Calculated properties

1. pentaerythritol (C5H12O4): DFT-LDA (remark: doubtful: it includes the strain energy of another functional's geometry) E_form -0.64 eV atom⁻¹; vs observed: formation enthalpy -920.5 kJ/mol (combustion calorimetry)
2. C6H12N2Te4 (P-1): r2SCAN+D3(BJ) onset energy of strong light absorption (abs. coeff. 10/μm) 1.783 eV, spectral reflectance at 589 nm 27.83 %, refractive index at 589 nm 3.019, extinction coefficient k at 589 nm 0.762, refractive index at 193 nm 1.728, extinction coefficient k at 193 nm 1.392
3. Ge1 S3 Sr2 (C2/c, #15): WC hole effective mass mh* harmonically averaged over directions 1.012 m_0
4. ordered InSb0.6As0.4 (C2, #5): r²SCAN average nearest-neighbor distance at the 4-coordinate Sb site 2.829 Å
5. Tl2CdTe2 (P21/m): DFT-LDA (remark: doubtful: the gap is so narrow that the bands may be crossed or inverted) calculated energy band gap 0.14 eV
6. Ag2CdGeO3Se (Cm): MACE-MPA-0 (machine-learned potential) G_Hill 12.43 GPa, isotropic Young's modulus in the Voigt–Reuss–Hill (VRH) scheme 34.83 GPa, Poisson's ratio (Hill) 0.401, polycrystalline longitudinal elastic wave velocity vl 3.474 km/s, speed of sound (shear waves, polycrystal) 1.412 km/s, elastic-constant Debye temperature TD 183.1 K
7. C3 Y4 (I-43d, #220), at 4.5 GPa: GLLB-SC calculated energy band gap 1.22 eV
8. Mn3 Rh1 (P-4m2, #115): GGA-PBEsol DOS near EF (about ±0.4 eV) 1.106 states/eV per atom, maximum site-projected spin moment 2.024 Bohr magnetons; vs observed: Mn3 Rh1 (Pm-3m): ordered moment 3.6 μB (for Mn, 77 K, neutron powder diffraction)